monoclinic SnAg₂BaSSe₃ in Cm by PBEsol => volume 26 Å³/atom
cubic Ru₃Cr in Pm-3m by PET-OMat-S (machine-learned potential) => volume 13 Å³/atom
tetragonal CO₂ in P4₂/mnm, at 1 gigapascals by LDA => volume 11 Å³/atom [measured: CO2 (Pa-3) at ambient pressure: volume 14.82 Å³/atom (150 K, diffraction)]
rhombohedral GaTa₂C in R-3m by HSE06 => volume 14 Å³/atom
monoclinic Sn₆Ru₅Co in C2/m, +2.4% equibiaxial strain in (001) by PBEsol => volume 19 Å³/atom
tetragonal MgBa₅ in P4/mmm by PBEsol => volume 52 Å³/atom
BaLa2Nb2O9 in I4/mmm by rev-vdW-DF2 => volume 14 Å³/atom
CrFe2Si3 in Cmmm by LDA (remark: doubtful: it relaxed to a cell whose proportions differ from the given one's by over 8%) => volume 13 Å³/atom
tetragonal FeYB in P4/nmm, +3% equibiaxial strain in (001) by r2SCAN+rVV10 (remark: doubtful: it relaxed to a cell whose proportions differ from the given one's by over 8%) => volume 16 Å³/atom
monoclinic YP₅ in P2₁/m, ε_[100] = +2%, uniaxial by r2SCAN => volume 21 Å³/atom
monoclinic CdPd₅ in C2/m by PBEsol => volume 15 Å³/atom
cubic Fe₃CrTe₄ in P-43m by PBEsol => volume 23 Å³/atom